First-principles data

NaVS2 in No. 164
functional: r²SCAN
net moment: 0.50 μB/atom

GaAl2P3 in No. 156
functional: GGA-PBEsol
bulk modulus: 86 GPa

hexagonal close-packed La
functional: r²SCAN
volume: 37.9 Å³/atom
experiment: La (Fm-3m): volume 37.30 Å³/atom (diffraction)

ordered Ta0.75Nb0.25C in No. 12
functional: r²SCAN
calculated band gap: 0.00 eV

BaSn5 in No. 191
functional: MACE-MPA-0 (machine-learned potential)
remark: without LO-TO splitting
top optical phonon: 125 cm-1

WReS2Se2 in No. 6
functional: GGA-PBE
density of states within about 0.4 eV of the Fermi level: 0.178 states/eV per atom

Ni2ZnO4 in No. 88, on the lattice of Cu2ZnO4
functional: GGA-PBEsol
net moment: 0.28 μB/atom

Ta2WMo2 in No. 12, +0.5% biaxial strain in the (001) plane
functional: LDA
density of states within about 0.2 eV of the Fermi level: 0.491 states/eV per atom

ScInS2Te in No. 44
functional: GGA-PBE
lowest optical phonon at the zone centre (negative if imaginary): 24.36 cm⁻¹

Sn4C3Ge in P-43m
functional: PW91
remark: doubtful: it includes the strain energy of another functional's geometry
energy of formation: 0.79 eV/atom

Al5In3P2As2Sb4 in No. 8
functional: r²SCAN
calculated band gap: 0.88 eV

W2Mo2S3Te5 in Pm
functional: optB88-vdW
volume: 24.3 Å³/atom